Simulation summary

PBEsol gives monoclinic La2AgAuIn2Ga4 (space group C2) (remark: without LO-TO splitting) a highest optical phonon frequency at Γ of 233 cm-1.
MACE-MPA-0 (machine-learned potential) predicts that tetragonal LaHg3Al (space group I4mm) (in the LaZn3Al lattice) (remark: without LO-TO splitting) has a highest optical phonon frequency at Γ of 424 cm-1.
PBEsol predicts that trigonal SrLaAg2Sb2 (space group P-3m1) (in the SrLaPd2Sb2 lattice) (remark: without LO-TO splitting) has a highest optical phonon frequency at Γ of 206 cm-1.
PBEsol gives InAl2P2As (space group P3m1) (+4.5% biaxial strain in the (10-10) plane) (remark: without LO-TO splitting) a highest optical phonon frequency at Γ of 389 cm-1.
In experiments on N2 (Pa-3) at ambient pressure, the highest zone-centre phonon is 2328 cm⁻¹ (Raman). HSE06+D3(BJ) predicts that monoclinic elemental nitrogen (space group C2/c) (under an applied pressure of 8 GPa) (remark: without LO-TO splitting) has a highest optical phonon frequency at Γ of 2576 cm-1.
r²SCAN gives rhombohedral BaSrS2O6 (space group R-3) (in the BaSrSe2O6 lattice) (remark: without LO-TO splitting) a highest optical phonon frequency at Γ of 935 cm-1.
r²SCAN predicts that Mn2GaGe (space group Fm-3m) (remark: without LO-TO splitting) has a highest optical phonon frequency at Γ of 185 cm-1.
HSE06 predicts that tetragonal HfMoNiSi2 (space group I-4m2) (remark: without LO-TO splitting) has a highest optical phonon frequency at Γ of 522 cm-1.
r²SCAN gives orthorhombic HfZrBi2S2 (space group Imm2) (remark: without LO-TO splitting) a highest optical phonon frequency at Γ of 293 cm-1.
r²SCAN gives rhombohedral Ti2Co3Al (space group R-3m) (in the Sc2Co3Al lattice) (remark: without LO-TO splitting) a highest optical phonon frequency at Γ of 448 cm-1.
r2SCAN+D3(BJ) predicts that Ga4TeSeS2 (space group Cm) (+2% biaxial strain in the (100) plane, other dimensions held) (remark: without LO-TO splitting) has a highest optical phonon frequency at Γ of 331 cm-1.
PBEsol predicts that epsilon-Ag3Sn (space group Pmmn) ((001) plane strained biaxially by -1%) (remark: without LO-TO splitting) has a highest optical phonon frequency at Γ of 168 cm-1.
r²SCAN gives rhombohedral Ba3Lu4O9 (space group R32) ((0001) plane strained biaxially by +2%) (remark: without LO-TO splitting) a highest optical phonon frequency at Γ of 665 cm-1.
SOGGA gives rhombohedral strontium fluorotitanate (space group R-3m) ((0001) plane strained biaxially by -2.25%) (remark: without LO-TO splitting) a highest optical phonon frequency at Γ of 635 cm-1.
PBEsol predicts that tetragonal Ba2RuRhGe2 (space group P-4m2) (remark: without LO-TO splitting) has a highest optical phonon frequency at Γ of 256 cm-1.
r²SCAN gives tetragonal Cd8SeTe7 (space group P-4m2) (remark: without LO-TO splitting) a highest optical phonon frequency at Γ of 166 cm-1.
PET-OMat-S (machine-learned potential) predicts that TlSrSCl (space group R3m) (remark: without LO-TO splitting) has a highest optical phonon frequency at Γ of 217 cm-1.
r²SCAN predicts that orthorhombic Al4NP3 (space group Amm2) (under an applied pressure of 8 GPa) (remark: without LO-TO splitting) has a highest optical phonon frequency at Γ of 620 cm-1.
As measured, unstrained CdTe (F-43m) has a highest zone-centre phonon of 141 cm⁻¹ (Raman scattering). r²SCAN predicts that zinc-blende CdTe (space group F-43m) (+1% biaxial strain in the (110) plane) (remark: without LO-TO splitting) has a highest optical phonon frequency at Γ of 134 cm-1.
rVV10 gives orthorhombic SBr (space group Aea2) (under an applied pressure of 2 GPa) (remark: doubtful: it relaxed to a cell whose proportions differ from the given one's by over 8%; without LO-TO splitting) a highest optical phonon frequency at Γ of 528 cm-1.
PBEsol gives rhombohedral Hf2In2N (space group R-3m) (remark: without LO-TO splitting) a highest optical phonon frequency at Γ of 538 cm-1.
r²SCAN gives VSi2C3 (space group P3m1) (remark: without LO-TO splitting) a highest optical phonon frequency at Γ of 811 cm-1.
r²SCAN predicts that tetragonal V5Mo2 (space group I4/mmm) (remark: without LO-TO splitting) has a highest optical phonon frequency at Γ of 291 cm-1.
HSE06 gives cubic Cr2Co (space group Fd-3m) (remark: without LO-TO splitting) a highest optical phonon frequency at Γ of 310 cm-1.